Calculated properties

MgZnPbSnS$_4$ in P2/m, monoclinic, uniaxial strain ∥ [010]: +1.2% by PBEsol => calculated energy gap 0.0 eV
ScPbO$_2$Cl in I4mm, tetragonal by HSE06 => calculated energy gap 4.4 eV
Cs$_2$AgAuTe$_2$ in P$\bar{6}$m2, hexagonal, [0001] axis strained by +1%, remaining dimensions unchanged by PBEsol => calculated energy gap 0.0 eV
TiPt$_2$Se$_5$Te in Cm, monoclinic, at 6 gigapascals by HSE06+D3(BJ) => calculated energy gap 0.0 eV
Sc6Al2CN in Fm-3m, -1.2% uniaxial strain along [111] by MS1 => calculated energy gap 0.0 eV
Ga$_3$Al$_2$As$_4$Sb in R3m, rhombohedral by HSE06 => calculated energy gap 0.7 eV
In$_3$AlAs$_2$SbP in Cm, monoclinic by HISS+SOC => calculated energy gap 1.0 eV
Heusler TaCo$_2$Ga, -3.6% equibiaxial strain in (001), other strain components zero by HSE06 => calculated energy gap 0.0 eV
BaIn$_3$Bi in Fmm2, orthorhombic by PBEsol => calculated energy gap 0.0 eV
In$_6$NP$_4$As in R3, rhombohedral, under biaxial strain of +1% in the (0001) plane by r²SCAN0 => calculated energy gap 1.3 eV
K3InBr4 in I4/mmm, +2.4% biaxial strain in the (001) plane by HSE06 => calculated energy gap 3.3 eV
La$_2$InSbTe$_6$ in Cm, monoclinic by rVV10 => calculated energy gap 0.3 eV
Ti2Pt2PbSi in R3m by evGW0@r²SCAN => calculated energy gap 1.0 eV
HfPdNi in I4mm, tetragonal by HSE06 => calculated energy gap 0.0 eV
SnBeSeTe in P6$_3$mc, hexagonal by BEEF-vdW => calculated energy gap 0.8 eV
LaInO$_3$ in P6$_3$/mmc, hexagonal by HSE06 => calculated energy gap 3.7 eV
GaAl$_2$BP$_4$ in P3m1, trigonal by HSE06 => calculated energy gap 1.5 eV
Al$_4$BiSb$_3$ in I4mm, tetragonal by HSE06+D3(BJ) => calculated energy gap 0.0 eV
ZrVW$_2$ in P4/mmm, tetragonal by LAK => calculated energy gap 0.0 eV
ScMo2B6 in P6/mmm by r2SCAN => calculated energy gap 0.0 eV
ordered GaP$_{0.4}$As$_{0.6}$ in I$\bar{4}$m2, tetragonal by PBE0 => calculated energy gap 2.4 eV [expt.: GaP0.4As0.6 (alloy, F-43m): band gap 1.91 eV (300 K)]
IrBiSe in P2$_1$3, cubic by HSE06 => calculated energy gap 1.2 eV
Y$_3$Sc$_2$InN$_6$ in C2/m, monoclinic, [010] axis strained by +3.6%, remaining dimensions unchanged by HLE17 => calculated energy gap 1.1 eV
Na$_2$CdGeS$_4$ in I$\bar{4}$2m, tetragonal by LDA => calculated energy gap 2.1 eV
Rb2SeCl4Br2 in I4/mmm by BLYP => calculated energy gap 2.1 eV
Li6SbO5I in F-43m, on the lattice of Li6PO5I by DD-r²SCANH => calculated energy gap 5.4 eV
ordered MgS$_{0.25}$Se$_{0.75}$ in R3m, rhombohedral by SCAN => calculated energy gap 3.3 eV
Ir2PdZn3 in Cmmm by HSE06 => calculated energy gap 0.0 eV
Li$_2$Zn$_2$AsP in Cm, monoclinic by HSE06 => calculated energy gap 1.7 eV
HfTiO4 in I41md, +2.4% uniaxial strain along [001] by DD-PBE0+SOC => calculated energy gap 4.0 eV [expt.: HfTiO4 (orthorhombic, Pbcn): optical gap 3.42 eV (film, annealed, indirect allowed transition, XPS Hf:Ti 0.38:0.62, optical absorption)]
MgAlB$_4$ in P6/mmm, hexagonal, 2:2 superlattice by HISS => calculated energy gap 0.0 eV [expt.: MgAlB4 (phase not stated): band gap 0 eV (a metal, no gap)]
Pt$_4$Cu$_3$ in R3, rhombohedral by HSE06 => calculated energy gap 0.0 eV